First-principles data

Formula & Space group & Case & Functional & Result & observed \\
\hline
Sn$_{2}$PbSi & R3m, rhombohedral & - & MACE-MPA-0 (machine-learned potential) & formation enthalpy 0.21 eV atom⁻¹ & - \\
Li$_{2}$RhPtGa$_{4}$ & R-3m, rhombohedral & +1% biaxial strain in the (0001) plane & DFT-PBE & DOS within ~0.2 eV of E$_{F}$ 0.330 states/eV per atom; E$_{strain}$ 1.768 meV atom⁻¹; average in-plane stress (tensile positive) 2.008 GPa & - \\
SrSc$_{2}$NbO$_{6}$ & R32, rhombohedral & - & DFT (LDA) & DOS within ~0.2 eV of E$_{F}$ 0.502 states/eV per atom & - \\
w-BN & P6$_{3}$mc, hexagonal & -2% biaxial strain in the (11-20) plane & PET-OMat-S (machine-learned potential) & average volume per atom 5.8 Å3/atom & unstrained BN (F-43m): volume = 5.91 Å³/atom (diffraction) \\
L11 CuPt & R-3m & on the lattice of NiPt & DFT (LDA) & mean magnitude of the group velocity on the Fermi surface 7.723 10⁵ m/s & - \\
ScInN$_{2}$ & R-3m, rhombohedral & - & PET-OMat-S (machine-learned potential) & lowest zone-centre optic mode frequency (negative when imaginary) 131.9 cm^-1 & - \\
L10 NiFe & P4/mmm & started as Cmmm & PET-OMat-S (machine-learned potential) & average volume per atom 11.2 Å3/atom & volume = 11.49 Å³/atom (diffraction) \\
CaFCl & P4/nmm, tetragonal & +1.5% biaxial strain in the (001) plane, other dimensions held & MACE-MPA-0 (machine-learned potential) & E$_{strain}$ 3.258 meV atom⁻¹; average in-plane stress (tensile positive) 1.925 GPa & - \\
ScTeCl & - & freestanding sheet & DFT-PBEsol & lowest zone-centre optic mode frequency (negative when imaginary) 127.1 cm^-1 & - \\
Hg6S5Se & P3m1 & - & DFT-PBE & average volume per atom 27.7 Å3/atom & - \\
TaS$_{2}$ & - & freestanding sheet, +1.6% biaxial strain in its plane & DFT (LDA) & DOS within ~0.2 eV of E$_{F}$ 0.520 states/eV per atom; E$_{strain}$ 5.963 meV atom⁻¹; mean normal membrane stress (tension positive) 1.883 N/m & - \\
Li$_{6}$SbBi & R-3m, rhombohedral & -0.5% biaxial strain in the (0001) plane & PET-OMAD-S+D3(BJ) (machine-learned potential) & average volume per atom 16.1 Å3/atom & - \\
fluorite-type SiO2 & Fm-3m & - & DFT-PBE & average volume per atom 8.1 Å3/atom & SiO2 (P3221): volume = 12.56 Å³/atom (diffraction) \\
W$_{2}$V$_{2}$Ge$_{3}$Si$_{5}$ & Pm, monoclinic & - & DFT-PBEsol & formation enthalpy -0.33 eV atom⁻¹ & - \\
Hf$_{2}$TiSnS$_{8}$ & Cm, monoclinic & +1.5% biaxial strain in the (100) plane & MACE-MPA-0+D3(BJ) (machine-learned potential) & E$_{strain}$ 4.853 meV atom⁻¹; average in-plane stress (tensile positive) 2.405 GPa & - \\
MgZn$_{2}$S$_{3}$ & Cm, monoclinic & Cm order & MACE-MPA-0 (machine-learned potential) & average volume per atom 21.2 Å3/atom & - \\